Computed values

compound & space group & case & measured & theory & remark & result \\
\hline
TiS2 & P-3m1 & +0.75% uniaxial strain along [11-20] & unstrained TiS2 (CdI2 type, P-3m1): a = 3.407, c = 5.695 Å (single crystal, X-ray diffraction); unstrained TiS2 (P-3m1): density 3.22 g/cm³ (approximate) & PBE+D3(BJ) & - & unit-cell edge length a 3.359 Å; c 5.506 Å; ρ 3.441 g/cc; nearest-neighbor distance averaged over all atoms 2.407 Å; minimum distance from S to its nearest neighbors 2.407 Å; longest S bond length in the first coordination shell 2.413 Å \\
GeSi$_2$O$_6$ & C2 & (100) biaxial strain, ε = +1.5% & - & GGA-PBE & doubtful & longest O bond length in the first coordination shell 1.771 Å \\
In$_3$Te$_4$ & Fd$\bar{3}$m & - & - & PBE+D3(BJ) & - & calculated electronic band gap 0.00 eV \\
CoNiAl2 & P4/mmm & at 4 GPa & - & MACE-MPA-0 (machine-learned potential) & - & frequency of the lowest Γ-point optical mode (negative values denote imaginary frequencies) 170.8 cm^-1 \\
CdMg7S6Te2 & P3m1 & - & - & GGA-PBEsol & - & CBM effective mass 0.25 m_0 \\
normal spinel magnesium orthotitanate & - & at the lattice parameters of Fe$_2$TiO$_4$ & - & HSE06 hybrid DFT & - & calculated smallest direct gap 6.323 eV \\
Li$_2$CuW$_2$O$_8$ & P$\bar{1}$ & uniaxially strained by +1.5% along [100] & - & GGA-PBE & - & longest Li bond length in the first coordination shell 2.171 Å; ⟨ε$_⊥$⟩ -0.228 % \\
ScIn$_2$AlO$_6$ & R3 & - & - & SevenNet-l3i5 (machine-learned potential) & - & volume per atom 11.7 Å^3/atom \\
LiPb$_2$O$_6$I & Fm$\bar{3}$m & (111) biaxial strain, ε = +3% & - & AM05 & doubtful & hole eff. mass (directional harmonic avg.) 1.745 m_0 \\
W$_3$MoSe$_8$ & P$\bar{6}$m2 & under 8 GPa pressure & - & PBE+D3(BJ) & - & CBM effective mass 0.38 m_0 \\
MgZn$_4$O$_5$ & I$\bar{4}$m2 & uniaxially strained by -2.25% along [001] & - & r2SCAN meta-GGA & - & ⟨ε$_⊥$⟩ 1.007 % \\
rocksalt lithium chloride & Fm$\bar{3}$m & ε$_{biax}$ = +3% in the (111) plane, all other strains zero & unstrained LiCl (NaCl type, Fm-3m): refractive index 1.662 (at 589 nm, 291 K); unstrained LiCl (rocksalt, Fm-3m): electronic permittivity 2.7 (long-wavelength electronic) & DFT-LDA & - & frequency of the lowest Γ-point optical mode (negative values denote imaginary frequencies) 187.2 cm^-1; average ε$_∞$ 3.104; direction-averaged n(0) 1.762; extraordinary minus ordinary refractive index -0.003 \\
Li$_5$VF$_8$ & Cmmm & - & - & PBE+U & - & net magnetic moment μ 0.14 μ_B/atom \\
Ga$_4$As$_3$Bi & Pmm2 & - & - & GGA-PBEsol & - & ρ 5.990 g/cc; nearest-neighbor distance averaged over all atoms 2.488 Å; unit-cell edge length a 4.110 Å; cell parameter along the b axis 8.246 Å; c 5.829 Å; ⟨d⟩ from the Bi site to its 4 NNs 2.673 Å \\
zinc-blende InP & F-43m & -0.5% biaxial strain in the (001) plane & unstrained InP (F-43m): volume 25.41 Å³/atom (diffraction) & GFN1-xTB (tight binding) & - & volume per atom 26.6 Å^3/atom \\
Mg$_2$SnSiN$_4$ & I$\bar{4}$ & - & - & DFT-LDA & - & volume per atom 11.9 Å^3/atom \\